Formula; Space group; System; Method; Remark; Result; observed
BVO4; I-4, no. 82; -; GW (G0W0@PBE); -; calculated smallest valence-to-conduction band gap at the same k-point 5.255 eV; -
Mg4HfTiO8 (magnesium hafnium titanium oxide); P2221, no. 17; -; MS2; -; volume per atom 11 Å³ per atom; -
Si2GeSn; P3m1, no. 156; -; PET-OMAD-S (machine-learned potential); -; volume per atom 24 Å³ per atom; -
BiSbSe4; Cmmm, no. 65; -; PBEsol; -; electronic DOS in a window of about ±0.2 eV centered on the Fermi energy 0.749 states/eV per atom; -
TaMo3S6Se2; Pm, no. 6; +1% (001) biaxial strain; PBEsol; doubtful; electronic DOS in a window of about ±0.4 eV centered on the Fermi energy 0.248 states/eV per atom; -
PtNi3Si4 (platinum nickel silicide); Pm, no. 6; -; r2SCAN; -; electronic DOS in a window of about ±0.2 eV centered on the Fermi energy 0.279 states/eV per atom; -
BaSr2Cr2O6 (barium strontium chromium oxide); I4/mmm, no. 139; -; PBE+U; -; "a 3.980 angstrom; lattice parameter c 20.75 angstrom"; -
La2MnSiO6; P4/mmm; -; SCAN; -; "electronic DOS in a window of about ±0.2 eV centered on the Fermi energy 0.257 states/eV per atom; degree of spin polarisation around E_F -58.76 %; largest on-site spin moment 3.399 Bohr magnetons"; -
InGaP2; P-4m2; on the lattice of InAlP2; MS2; -; effective mass of electrons 0.11 m_0; InGaP2 (alloy, F-43m): electron mass 0.092 m_e (film, optically detected cyclotron resonance)
Pb2SnTiO6 (lead tin titanium oxide); Amm2, no. 38; -; r2SCANh; -; calculated smallest valence-to-conduction band gap at the same k-point 3.349 eV; -
PbSnSSe; Pmm2, no. 25; under +3% shear between [010] and [100]; SevenNet-l3i5 (machine-learned potential); without LO-TO splitting; highest phonon wavenumber at q = 0 (without LO–TO splitting) 163 cm⁻¹; -
BaSrTa2O6 (barium strontium tantalum oxide); Amm2, no. 38; -; r2SCAN; doubtful: it includes the strain energy of another functional's geometry; ΔE_f -3.0 eV/atom; -
AlB5P6; P-62m, no. 189; P = 6 GPa; GFN1-xTB (tight binding); -; volume per atom 15 Å³ per atom; -
Ta3AlC2 MAX phase; -; [0001] axis strained by +3%, remaining dimensions unchanged; LDA; -; calculated E_gap 0.0 eV; -
W2SSe3; -; 2D form; PBE; -; electron work function 5.1 eV; -
Mo6SnAs (molybdenum tin arsenide); Pm-3, no. 200; -; AM05; doubtful: it includes the strain energy of another functional's geometry; ΔE_f 0.0 eV/atom; -
Hf-W compound Hf2W; Cmmm, no. 65; -; PET-MAD-S 1.6 (machine-learned potential); -; wavenumber of the lowest-lying optical phonon at the Brillouin zone centre (negative if imaginary) 28.43 cm⁻¹; -
HfGeO4; Pnc2, no. 30; -; LAK; -; effective mass of electrons 0.54 m_0; -
TlInClBr; P4mm, no. 99; -; PBE; -; ΔE_f -0.9 eV/atom; -
SnGe2SiO8; Immm, no. 71; -; PET-MAD-S 1.6 (machine-learned potential); -; volume per atom 10 Å³ per atom; -
ZrTiSn2S8 (zirconium titanium tin sulfide); P2/m, no. 10; +1.6% (001) biaxial strain; PBE+D3(BJ); -; volume per atom 22 Å³ per atom; -
Zn5S3Se2; R3m, no. 160; P = 1 GPa; HSE06; -; calculated E_gap 2.8 eV; -
cubic BP; -; -1.5% (001) biaxial strain; MACE-MPA-0 (machine-learned potential); -; "energy relative to the unstrained structure 3.376 meV atom⁻¹; ⟨σ_∥⟩ (tension positive) -3.155 GPa"; -
TiNbAl6; Cmmm; -1% uniaxial strain along [100]; PET-OMat-S (machine-learned potential); -; volume per atom 16 Å³ per atom; -